{"formula": "tetragonal In4GeTe3", "sg": "I4/mmm, No. 139", "xc": "MACE-MPA-0 (machine-learned potential)", "G_VRH [GPa]": 16.95, "isotropic Young's modulus in the Voigt–Reuss–Hill (VRH) scheme [GPa]": 44.45, "elastic tensor component C11 [GPa]": 78.56, "elastic tensor component C12 [GPa]": 19.62, "elastic tensor component C13 [GPa]": 22.39, "elastic tensor component C33 [GPa]": 67.61}
{"formula": "tetragonal Mg2Ge5ZnO8", "sg": "P4mm, No. 99", "case": "at 1.5 GPa", "xc": "rev-vdW-DF2", "atomic volume [A^3/atom]": 13.6}
{"formula": "Y3ScBi4O12", "sg": "Pm", "xc": "rev-vdW-DF2", "direction-averaged hole mass m_h (harmonic mean) [mₑ]": 1.406}
{"formula": "triclinic SrAg2SnS3Se", "sg": "P1, No. 1", "xc": "r²SCAN", "median of the optical transition energies [eV]": 5.307}
{"formula": "tetragonal Tl2TeCl4Br2", "sg": "I4/mmm, No. 139", "xc": "r²SCAN", "atomic volume [A^3/atom]": 30.5}
{"formula": "cubic Cs2PoI6", "sg": "Fm-3m, No. 225", "case": "+4.5% biaxial strain in the (110) plane", "xc": "rev-vdW-DF2", "atomic volume [A^3/atom]": 48.7, "observed": "unstrained Cs2PoI6 (Fm-3m): volume 45.52 Å³/atom (diffraction)"}
{"formula": "hexagonal CsIF2", "sg": "P63/mmc, No. 194", "xc": "HSE", "ΔE_f [eV/atom]": -1.98}
{"formula": "orthorhombic ordered Mg0.25Cd0.25Zn0.25Hg0.25Te", "sg": "Pmm2, No. 25", "case": "-2% uniaxial strain along [010]", "xc": "HSE12s", "theoretical E_gap [eV]": 1.46}
{"formula": "triclinic V3Mn2ReCo3Pt3", "sg": "P-1, No. 2", "xc": "GGA-PBEsol", "remark": "doubtful", "net magnetization [μB/atom]": 0.27}
{"formula": "tetragonal Nb5Mo", "sg": "P4/mmm, No. 123", "case": "+5.4% shear strain between [001] and [110]", "xc": "r²SCAN", "DOS near E_F (about ±0.2 eV) [states/eV per atom]": 1.135, "energy difference ΔE with respect to the unstrained lattice [meV/atom]": 3.554, "shear stress σ_s [GPa]": 1.430}
{"formula": "orthorhombic TaMo6", "sg": "Fmmm, No. 69", "xc": "EAM (force field)", "atomic volume [A^3/atom]": 15.9}
{"formula": "orthorhombic ordered W1.5Mo0.5Si", "sg": "Fmm2, No. 42", "xc": "PET-MAD-S 1.6 (machine-learned potential)", "compression modulus [GPa]": 243}
{"formula": "triclinic CF5NS2", "sg": "P-1, No. 2", "case": "+1% biaxial strain in the (100) plane", "xc": "rev-vdW-DF2", "remark": "doubtful", "direction-averaged hole mass m_h (harmonic mean) [mₑ]": 6.302}
{"formula": "ferroelectric orthorhombic hafnium oxide", "case": "-2.25% uniaxial strain along [001], other dimensions held", "xc": "r²SCAN", "direction-averaged hole mass m_h (harmonic mean) [mₑ]": 2.007, "uniaxial stress (tension positive) [GPa]": -9.152}
{"formula": "VSnPtS6", "sg": "P3m1", "xc": "rev-vdW-DF2", "ΔE_f [eV/atom]": -0.61}
{"formula": "tetragonal FeNi9Zn2", "sg": "P4/mmm, No. 123", "case": "at 7.5 GPa", "xc": "rSCAN", "theoretical E_gap [eV]": 0.00}
{"formula": "ScAg5As", "sg": "P4/mmm", "case": "on the lattice of ScPd5As", "xc": "HSE", "compression modulus [GPa]": 206}
{"formula": "tetragonal C6H8FNSe2", "sg": "P41, No. 76", "xc": "r2SCAN+D3(BJ)", "remark": "doubtful: the cell isn't fully relaxed", "effective mass of electrons [mₑ]": 3.40}
{"formula": "orthorhombic Ga4BPAs4", "sg": "Imm2, No. 44", "case": "+2% biaxial strain in the (100) plane, other dimensions held", "xc": "GFN1-xTB (tight binding)", "energy difference ΔE with respect to the unstrained lattice [meV/atom]": 8.780, "mean biaxial stress (tension positive) [GPa]": 3.119}
{"formula": "triclinic C10H24Cu2N4O8", "sg": "P-1, No. 2", "case": "at 8 GPa", "xc": "LDA+U", "remark": "not the ground state", "maximum local spin moment [Bohr magnetons]": 0.610}
{"formula": "orthorhombic Ni5Al6", "sg": "Immm, No. 71", "case": "+2% biaxial strain in the (001) plane", "xc": "PET-OMat-S (machine-learned potential)", "atomic volume [A^3/atom]": 13.1}
{"formula": "cinnabar cadmium telluride", "sg": "P3121, No. 152", "xc": "DFT-LDA", "atomic volume [A^3/atom]": 29.5, "observed": "CdTe (F-43m): volume 34.01 Å³/atom (diffraction)"}
{"formula": "hexagonal Zr3Pd2NiAl3", "sg": "P-62m, No. 189", "case": "+1% uniaxial strain along [11-20]", "xc": "HSE", "DOS near E_F (about ±0.2 eV) [states/eV per atom]": 0.213}
{"formula": "NiPd2CuSn4", "sg": "C2/m", "case": "-2.4% uniaxial strain along [001]", "xc": "HSE", "atomic volume [A^3/atom]": 18.9}